[PBE+D3(BJ)] trigonal ordered In0.25Ga0.75Se0.75S0.25 in P3m1, Ge atom occupying a Ga lattice site (next to 1 In and 3 Se), 1 in 12: substitutional energy = 1.47 eV
[PBE] trigonal ordered ZnS0.25Se0.5Te0.25 in P3m1, neutral vacant Te site, 32-atom cell: average nearest-neighbor outward relaxation at the defect site = -0.256 Å, maximum change in position of a host atom = 0.602 Å
[rev-vdW-DF2] HfTiN2 in P2/m, neutral Hf vacancy (site 2 of 2), 24-atom cell: density of states N(E) averaged over approximately E_F ± 0.4 eV = 0.342 states/eV per atom
[PBE] ilmenite-type lithium niobate in R-3: computed largest spacing between adjacent energy levels near the Fermi level = 3.991 eV, computed highest occupied to lowest unoccupied eigenvalue gap = 3.991 eV; vs experiment: LiNbO3 (R3c): optical gap 3.85 eV (single crystal, congruent composition, absorption edge at 322 nm)
[PET-OMat-S (machine-learned potential)] monoclinic MnSnAs2O8 in C2/m: incompressibility = 68 GPa
[MACE-MPA-0 (machine-learned potential)] monoclinic In6P3BiSb2 in Cm: volume = 31.8 Å3/atom
[PBE] (100)-oriented tetragonal TiIrO4 surface in I-4m2, 7.7 Å film: surface formation energy = 0.58 J/m^2
[HSEsol] Ga2BSbAs2 in P3m1, (11-20) surface, 3.9 Å film: CBM depth below vacuum = 3.66 eV
[LDA] (10-11)-oriented rhombohedral GST124 surface in R-3m, 7.3 Å film: WF = 4.75 eV
[TPSS] orthorhombic Si2CGe in Pmm2, O atom occupying a C lattice site, 1 in 8 (remark: doubtful: it includes the strain energy of another functional's geometry): substitutional energy = -3.28 eV
[PBE] rock-salt AgCl in Fm-3m, (001) surface, 16.8 Å film: surface formation energy = 0.12 J/m^2
[PBEsol] bcc niobium: G_Hill = 32.91 GPa, E_Hill = 93.14 GPa, C11 = 269.8 GPa, C12 = 139.8 GPa, C44 = 20.09 GPa, VRH Poisson's ratio = 0.415; vs experiment: shear modulus 38 GPa (bcc), Young's modulus 105 GPa (bcc, 298 K), C11 246 GPa (single crystal, 298 K, adiabatic), C12 134.5 GPa (bcc), C44 28.73 GPa (bcc, single crystal, 300 K, adiabatic), Poisson's ratio 0.4 (polycrystal, 295 K)
[PBE+D3(BJ)] (11-20)-oriented rhombohedral ordered In0.2Ga0.8Sb surface in R3m, 8.9 Å film (remark: doubtful: it includes the strain energy of another functional's geometry): surface formation energy = 0.61 J/m^2
[PBE] orthorhombic ordered Cd0.5Hg0.5S in Pmn2_1: volume = 26.6 Å3/atom
[PBE+D3(BJ)] (11-20)-oriented trigonal InGaAlAs3 surface in P3m1, 8.2 Å film: ionization potential = 4.95 eV
[PBEsol] (010)-oriented monoclinic SnGeSb2Te5 surface in Cm, 12.2 Å film: computed electronic band gap = 0.49 eV